{"compound": "Mg2ZrTiO6", "space_group": "P4/mmm", "method": "SevenNet-l3i5 (machine-learned potential)", "stiffness matrix element C44 [GPa]": 45.14, "Voigt-Reuss-Hill Poisson ratio ν_VRH": 0.323, "polycrystalline longitudinal sound velocity [km s⁻¹]": 8.373, "aggregate shear-wave velocity VS [km s⁻¹]": 4.280, "Debye temperature from elastic constants [K]": 611.8}
{"compound": "MoSi3C4", "space_group": "No. 156", "method": "PET-OMat-S (machine-learned potential)", "stiffness matrix element C44 [GPa]": 78.89, "Voigt-Reuss-Hill Poisson ratio ν_VRH": 0.276, "polycrystalline longitudinal sound velocity [km s⁻¹]": 9.091, "aggregate shear-wave velocity VS [km s⁻¹]": 5.056, "Debye temperature from elastic constants [K]": 752.2}
{"compound": "HfNbN2", "space_group": "P-6m2", "method": "MACE-MPA-0 (machine-learned potential)", "stiffness matrix element C44 [GPa]": 64.69, "Voigt-Reuss-Hill Poisson ratio ν_VRH": 0.371, "polycrystalline longitudinal sound velocity [km s⁻¹]": 5.142, "aggregate shear-wave velocity VS [km s⁻¹]": 2.330, "Debye temperature from elastic constants [K]": 332.2}
{"compound": "CuAu-ordered silver indium selenide", "space_group": "No. 115", "experimental value": "AgInSe2 (I-42d): transverse speed of sound 1.51 km/s (by ultrasonic resonance interference, on a polycrystal); AgInSe2 (chalcopyrite, I-42d): Debye temperature 138 K (single crystal); AgInSe2 (tetragonal chalcopyrite, I-42d): longitudinal speed of sound 3.296 km/s (ceramic, ultrasonic resonance interference)", "method": "SevenNet-l3i5 (machine-learned potential)", "stiffness matrix element C44 [GPa]": 16.56, "Voigt-Reuss-Hill Poisson ratio ν_VRH": 0.365, "polycrystalline longitudinal sound velocity [km s⁻¹]": 3.374, "aggregate shear-wave velocity VS [km s⁻¹]": 1.556, "Debye temperature from elastic constants [K]": 169.8}
{"compound": "Ni2Ge3", "space_group": "No. 164", "method": "PET-OMat-S (machine-learned potential)", "stiffness matrix element C44 [GPa]": 17.00, "Voigt-Reuss-Hill Poisson ratio ν_VRH": 0.433, "polycrystalline longitudinal sound velocity [km s⁻¹]": 4.207, "aggregate shear-wave velocity VS [km s⁻¹]": 1.446, "Debye temperature from elastic constants [K]": 198.6}
{"compound": "Nb4VN5", "space_group": "No. 139", "method": "MACE-MPA-0 (machine-learned potential)", "stiffness matrix element C44 [GPa]": 54.54, "Voigt-Reuss-Hill Poisson ratio ν_VRH": 0.351, "polycrystalline longitudinal sound velocity [km s⁻¹]": 7.095, "aggregate shear-wave velocity VS [km s⁻¹]": 3.396, "Debye temperature from elastic constants [K]": 517.4}
{"compound": "Pd6GeSi2", "space_group": "No. 174", "method": "MACE-MPA-0 (machine-learned potential)", "stiffness matrix element C44 [GPa]": 77.12}
{"compound": "Mn3Co3AsP2", "space_group": "No. 174", "method": "PET-OMat-S (machine-learned potential)", "stiffness matrix element C44 [GPa]": 81.51, "Voigt-Reuss-Hill Poisson ratio ν_VRH": 0.285, "polycrystalline longitudinal sound velocity [km s⁻¹]": 6.018, "aggregate shear-wave velocity VS [km s⁻¹]": 3.299, "Debye temperature from elastic constants [K]": 480.4}
{"compound": "Sn2CGe", "space_group": "R3m", "method": "PET-OMAD-S (machine-learned potential)", "stiffness matrix element C44 [GPa]": 34.09}
{"compound": "TaNbCN", "space_group": "P3m1", "method": "PET-OMat-S (machine-learned potential)", "stiffness matrix element C44 [GPa]": 40.74}
{"compound": "BiNiO3 (bismuth nickelate)", "space_group": "No. 161", "method": "SevenNet-l3i5 (machine-learned potential)", "remark": "doubtful: it relaxed to a cell whose proportions differ from the given one's by over 8%", "stiffness matrix element C44 [GPa]": 57.10, "Voigt-Reuss-Hill Poisson ratio ν_VRH": 0.308, "polycrystalline longitudinal sound velocity [km s⁻¹]": 4.613, "aggregate shear-wave velocity VS [km s⁻¹]": 2.430, "Debye temperature from elastic constants [K]": 345.9}
{"compound": "Mg2TiHfO6", "space_group": "R3", "method": "MACE-MPA-0 (machine-learned potential)", "stiffness matrix element C44 [GPa]": 68.07, "Voigt-Reuss-Hill Poisson ratio ν_VRH": 0.277, "polycrystalline longitudinal sound velocity [km s⁻¹]": 6.820, "aggregate shear-wave velocity VS [km s⁻¹]": 3.788, "Debye temperature from elastic constants [K]": 561.1}
{"compound": "AlGaN2", "space_group": "R-3m", "method": "MACE-MPA-0 (machine-learned potential)", "stiffness matrix element C44 [GPa]": 103.1, "Voigt-Reuss-Hill Poisson ratio ν_VRH": 0.256, "polycrystalline longitudinal sound velocity [km s⁻¹]": 8.326, "aggregate shear-wave velocity VS [km s⁻¹]": 4.772, "Debye temperature from elastic constants [K]": 755.9}
{"compound": "Sc2GaN3", "space_group": "P3m1", "system": "on the lattice of In2GaN3", "method": "MACE-MPA-0 (machine-learned potential)", "stiffness matrix element C44 [GPa]": 44.61, "Voigt-Reuss-Hill Poisson ratio ν_VRH": 0.274, "polycrystalline longitudinal sound velocity [km s⁻¹]": 6.473, "aggregate shear-wave velocity VS [km s⁻¹]": 3.612, "Debye temperature from elastic constants [K]": 489.1}
{"compound": "ordered Mg0.5Zn0.5S", "space_group": "No. 123", "method": "SevenNet-0 (machine-learned potential)", "stiffness matrix element C44 [GPa]": 46.79, "Voigt-Reuss-Hill Poisson ratio ν_VRH": 0.289, "polycrystalline longitudinal sound velocity [km s⁻¹]": 5.802, "aggregate shear-wave velocity VS [km s⁻¹]": 3.160, "Debye temperature from elastic constants [K]": 405.6}
{"compound": "RbZn4As3", "space_group": "No. 123", "method": "DFT-PBEsol", "stiffness matrix element C44 [GPa]": 15.37, "Voigt-Reuss-Hill Poisson ratio ν_VRH": 0.277, "polycrystalline longitudinal sound velocity [km s⁻¹]": 3.431, "aggregate shear-wave velocity VS [km s⁻¹]": 1.907, "Debye temperature from elastic constants [K]": 226.3}